1. enargite-type Cu3PSe4, -1% equibiaxial strain in (100): PET-OMAD-S (machine-learned potential) volume 19.7 Å³ per atom [measured: unstrained Cu3PSe4 (Pmn21): volume 20.39 Å³/atom (diffraction)]
2. fcc Cu: DFT-PBE volume 12.0 Å³ per atom [measured: volume 11.83 Å³/atom (diffraction)]
3. B1 SiC: DFT-PBEsol volume 8.3 Å³ per atom [measured: SiC (R3m): volume 10.35 Å³/atom (diffraction)]
4. tetragonal Ge2HfTiO6 [P4/mmm]: MACE-MPA-0 (machine-learned potential) volume 12.9 Å³ per atom